Compound, Space group, System, Theory, Remark, Result, lab value
tetragonal Sc5IrZn4 intermetallic, "P4/mmm, no. 123", -, DFT (r2SCAN), -, cell length a 3.299 Å; length of lattice vector c 16.60 Å, -
WCr intermetallic, -, "(001)-oriented film, roughly 13 Å in thickness, corresponding to a {110} face of the cubic parent", DFT-PBEsol, -, cell length a 3.006 Å; lattice parameter b 4.235 Å; mean nearest-neighbor separation 2.545 Å; vertical distance between the top and bottom atoms 10.53 Å, -
rhombohedral silver lead manganese chloride (Ag2PbMnCl6), "R-3, no. 148", -, hybrid DFT (HSE06), -, cell length a 6.845 Å; length of lattice vector c 19.71 Å; mass density 4.302 g/cm3; mean nearest-neighbor separation 2.607 Å; shortest interatomic distance 2.556 Å, -
monoclinic zirconium selenide (ZrSe3), "P2_1/m, no. 11", -, r2SCAN+rVV10, -, cell length a 5.439 Å; lattice parameter b 3.763 Å; length of lattice vector c 9.496 Å, "a = 5.415, b = 3.753, c = 9.473 Å (295 K, powder X-ray diffraction, on the paper's own axes)"
3R-CuGaO2, -, -, hybrid DFT (HSE06), -, cell length a 2.984 Å; length of lattice vector c 17.18 Å, "a = 2.977, c = 17.171 Å (delafossite)"
In3Se4, R-3m, "Cu substituting for In (6-fold site), 1 in 12", r2SCAN+rVV10, -, cell length a 3.966 Å; length of lattice vector c 38.13 Å; mean distance between the dopant and its 6 nearest neighbours 2.722 Å; change in cell volume per atom -1.456 %, -
monoclinic V5Al intermetallic, "C2/m, no. 12", -, DFT (r2SCAN), -, cell length a 4.318 Å; lattice parameter b 12.38 Å; length of lattice vector c 3.048 Å, -
monoclinic tantalum selenide (TaSe3), "P2_1/m, no. 11", -, r2SCAN+rVV10, -, cell length a 9.903 Å; lattice parameter b 3.507 Å; length of lattice vector c 10.51 Å, "a = 9.822, b = 3.495 Å (monoclinic layered TaSe3, single crystal, 298 K, single-crystal XRD, on the paper's own axes)"
Ba2BiTaO6, R-3, "Co substituting for Ta, 1 in 4", DFT (r2SCAN), -, cell length a 6.019 Å; length of lattice vector c 14.65 Å; mean distance between the dopant and its 6 nearest neighbours 1.990 Å; change in cell volume per atom -2.905 %, -
monoclinic Ag2In2GeSe6, "Cc, no. 9", "aluminum replacing germanium, 1 out of 4", DFT (r2SCAN), -, cell length a 12.97 Å; lattice parameter b 7.497 Å; length of lattice vector c 12.85 Å; mean distance between the dopant and its 4 nearest neighbours 2.358 Å; change in cell volume per atom -0.424 %, -
trigonal niobium tungsten aluminum carbide (Nb3WAl2C2), "P3m1, no. 156", -, DFT (r2SCAN), -, cell length a 3.082 Å; length of lattice vector c 13.81 Å, -
monoclinic BaSrGeO4, "P2_1/m, no. 11", -, hybrid DFT (HSE06), -, cell length a 5.868 Å; lattice parameter b 6.000 Å; length of lattice vector c 7.209 Å, -
monoclinic mercury zinc sulfide (HgZn2S3), "Cm, no. 8", "antimony replacing sulfur (next to 2 Hg and 2 Zn), 1 out of 15", DFT (r2SCAN), -, cell length a 6.884 Å; lattice parameter b 11.97 Å; length of lattice vector c 3.864 Å; mean distance between the dopant and its 4 nearest neighbours 2.631 Å; change in cell volume per atom 2.309 %, -
tetragonal BaGeAs2, "I-42d, no. 122", -, hybrid DFT (HSE06), -, cell length a 7.457 Å; length of lattice vector c 8.191 Å; mass density 5.246 g/cm3; mean nearest-neighbor separation 2.655 Å; shortest interatomic distance 2.434 Å, -
tetragonal La2HfRuAs2O2, "P-4m2, no. 115", -, DFT (r2SCAN), -, cell length a 4.040 Å; length of lattice vector c 9.453 Å; mass density 7.956 g/cm3; mean nearest-neighbor separation 2.501 Å; average distance between Hf and its 8 nearest neighbours 2.745 Å, -
CuBS2, I-42d, "Sn substituting for Cu, 1 in 8", DFT (r2SCAN), -, cell length a 5.111 Å; length of lattice vector c 8.946 Å; mean distance between the dopant and its 4 nearest neighbours 2.635 Å; change in cell volume per atom 3.825 %, -
hexagonal potassium zinc phosphide (KZnP), "P6_3/mmc, no. 194", "tellurium replacing phosphorus, 1 out of 8", DFT (r2SCAN), -, cell length a 4.118 Å; length of lattice vector c 10.30 Å; mean distance between the dopant and its 3 nearest neighbours 2.646 Å; change in cell volume per atom 4.434 %, -
orthorhombic Ca3Zn4 intermetallic, "Immm, no. 71", -, DFT (r2SCAN), -, cell length a 4.023 Å; lattice parameter b 4.400 Å; length of lattice vector c 19.20 Å; mass density 3.731 g/cm3; mean nearest-neighbor separation 2.793 Å; shortest interatomic distance 2.509 Å, -
rhombohedral Fe4Co3Ni intermetallic, "R-3m, no. 166", -, DFT (r2SCAN), -, cell length a 4.015 Å; length of lattice vector c 19.68 Å, -
tetragonal Y4Rh3Au intermetallic, "P4/mmm, no. 123", "lutetium replacing yttrium (13-fold site), 1 out of 16", DFT (r2SCAN), -, cell length a 3.431 Å; length of lattice vector c 14.03 Å; mean distance between the dopant and its 13 nearest neighbours 3.148 Å; change in cell volume per atom -0.428 %, -
C11b Cr2Al, -, "gallium replacing aluminum, 1 out of 9", DFT (r2SCAN), -, cell length a 2.931 Å; length of lattice vector c 8.615 Å; mean distance between the dopant and its 14 nearest neighbours 2.720 Å; change in cell volume per atom -0.111 %, -
cubic strontium calcium oxide (SrCa3O4), "Pm-3m, no. 221", "barium replacing strontium, 1 out of 8", DFT (r2SCAN), -, cell length a 4.919 Å; mean distance between the dopant and its 6 nearest neighbours 2.533 Å; change in cell volume per atom 1.096 %, -
L12 TaRh3, "Pm-3m, no. 221", "vanadium replacing rhodium, 1 out of 24", DFT (r2SCAN), -, cell length a 3.867 Å; mean distance between the dopant and its 12 nearest neighbours 2.731 Å; change in cell volume per atom 0.254 %, -
Ti5CrN6, C2/m, -, DFT-PBEsol, not the ground state, cell length a 5.127 Å; lattice parameter b 8.878 Å; length of lattice vector c 5.120 Å; mass density 5.681 g/cm3; mean nearest-neighbor separation 2.074 Å; angle β between the conventional lattice vectors a and c 109.7 °, -
trigonal platinum silicide (Pt2Si), "P31m, no. 157", "vanadium replacing platinum (4-fold site), 1 out of 18", DFT-PBEsol, -, cell length a 6.453 Å; length of lattice vector c 3.570 Å, -
rhombohedral Rb4SSe, "R-3m, no. 166", "barium replacing rubidium (10-fold site), 1 out of 16", DFT (r2SCAN), -, cell length a 5.617 Å; length of lattice vector c 27.48 Å; mean distance between the dopant and its 10 nearest neighbours 3.708 Å; change in cell volume per atom 1.187 %, -
stannite Cu2ZnSnS4, -, "tungsten replacing copper, 1 out of 8", DFT (r2SCAN), -, cell length a 5.457 Å; length of lattice vector c 10.95 Å; mean distance between the dopant and its 4 nearest neighbours 2.288 Å; change in cell volume per atom 2.824 %, -
trigonal InAl2PAs2, "P3m1, no. 156", -, DFT (r2SCAN), -, cell length a 4.052 Å; length of lattice vector c 20.09 Å, -
monoclinic ZrV6Mn2 intermetallic, "C2/m, no. 12", -, DFT (r2SCAN), -, cell length a 9.646 Å; lattice parameter b 2.946 Å; length of lattice vector c 9.123 Å; mass density 6.932 g/cm3; mean nearest-neighbor separation 2.496 Å; angle β between the conventional lattice vectors a and c 110.6 °, -
tetragonal B5N2P2As, "I-4m2, no. 119", "aluminum replacing boron (next to 2 N), 1 out of 25", DFT (r2SCAN), -, cell length a 3.030 Å; length of lattice vector c 21.41 Å; mean distance between the dopant and its 2 nearest neighbours 1.912 Å; change in cell volume per atom 1.985 %, -
tetragonal titanium tungsten nitride (Ti2W2N3), "I4/mmm, no. 139", -, DFT (r2SCAN), -, cell length a 4.241 Å; length of lattice vector c 8.303 Å, -
hexagonal tantalum niobium nitride (Ta5Nb2N7), "P-6m2, no. 187", "tungsten replacing niobium, 16.7% W substitution", DFT (r2SCAN), -, cell length a 2.936 Å; length of lattice vector c 20.16 Å; mean distance between the dopant and its 6 nearest neighbours 2.200 Å; change in cell volume per atom -0.368 %, -